Simulation summary

crystal	symmetry	case	method	remark	average volume per atom [Å3/atom]	expt.
CsSnIBr2	P4/mmm	+2% uniaxial strain along [110]	PET-MAD-S 1.6 (machine-learned potential)	-	42.5	-
YSc4N5	R-3m, rhombohedral	-	PBEsol	-	11.8	-
Zn4GeSi3Sb8	P-4, tetragonal	-	LDA	-	26.8	-
rutile hafnium oxide	-	-	PBE	-	12.9	HfO2 (P21/c): volume = 11.53 Å³/atom (diffraction)
GeO2	C2/c	-	PBE	-	16.6	GeO2 (P42/mnm): volume = 9.22 Å³/atom (diffraction)
lonsdaleite germanium	-	-	rev-vdW-DF2	-	23.9	Ge (Fd-3m): volume = 22.64 Å³/atom (298 K, diffraction)
willemite-II Si3N4	I-43d	-	PBEsol	-	9.7	Si3N4 (P63/m): volume = 10.40 Å³/atom (295 K, diffraction)
Ge7SiC8	P3m1, trigonal	-0.8% biaxial strain in the (0001) plane	rev-vdW-DF2	-	12.7	-
δ-gallium selenide	-	+0.5% uniaxial strain along [11-20]	MACE-MPA-0+D3(BJ) (machine-learned potential)	-	24.8	unstrained GaSe (P63mc): volume = 24.41 Å³/atom (diffraction)
Bi2In3Ag3	Pmm2, orthorhombic	at 4 GPa	r2SCAN	-	23.0	-
Al3B5N8	Pm	at 2 GPa	PBE+D3(BJ)	-	9.2	-
Ba3Ti2ZrO9	Cmmm	-2.4% biaxial strain in the (001) plane	rigid-ion Morse (force field)	-	13.1	-
gold (Au)	-	at 2 GPa	TPSS	-	17.2	Au (Fm-3m) at ambient pressure: volume = 16.96 Å³/atom (diffraction)
MnCdO2	R-3m, rhombohedral	+2.25% biaxial strain in the (0001) plane	MACE-MPA-0 (machine-learned potential)	not the ground state	12.9	-
Ga2In2P3Sb	Cm, monoclinic	-	PBEsol	-	24.6	-
CdB2ZrO6	R-3, rhombohedral	-	PBEsol	-	10.9	-
CuGaW2O8	P2	-	PBE	-	11.1	-
GeTiO4	F-43m	-	MACE-MPA-0 (machine-learned potential)	-	23.1	-
MnFePtCo5	Pmmm	+1% uniaxial strain along [010]	MACE-MPA-0 (machine-learned potential)	-	12.1	-
Al2NiPt	P21, monoclinic	-	PBE	-	13.7	-
tantalum pentoxide (Ta2O5)	Cmmm, orthorhombic	-1% biaxial strain in the (100) plane	PET-OMat-S+D3(BJ) (machine-learned potential)	-	13.8	unstrained Ta2O5 (Pmmm): volume = 12.73 Å³/atom (diffraction)
Ca3BN2Br3	R32, rhombohedral	-	PBEsol	-	24.1	-
rock salt barium sulfide	Fm-3m, cubic	+2% uniaxial strain along [001]	PET-MAD-S 1.6 (machine-learned potential)	-	33.5	unstrained BaS (Fm-3m): volume = 32.58 Å³/atom (diffraction)
Pb2Si3C3Sn2	R3m, rhombohedral	-	rev-vdW-DF2	-	18.3	-